Computed values

We ran r2SCAN meta-GGA on ScNi2Al5 (space group I4/mmm) and found that its modulus of rigidity is 82 GPa and its E is 198 GPa.

We ran HSE06 hybrid DFT on Cs6AuO2Br (space group P-6m2) and found that its calculated energy band gap is 2.64 eV.

When Y3O3ICl2 (space group C2/m) is calculated with HSE06 hybrid DFT, the calculated energy band gap is 5.57 eV.

We ran r2SCANh on marcasite LiO2 (space group Pnnm) and found that its mean atomic volume is 9.0 Å^3/atom. In experiments on it, the volume is 9.61 Å³/atom (diffraction).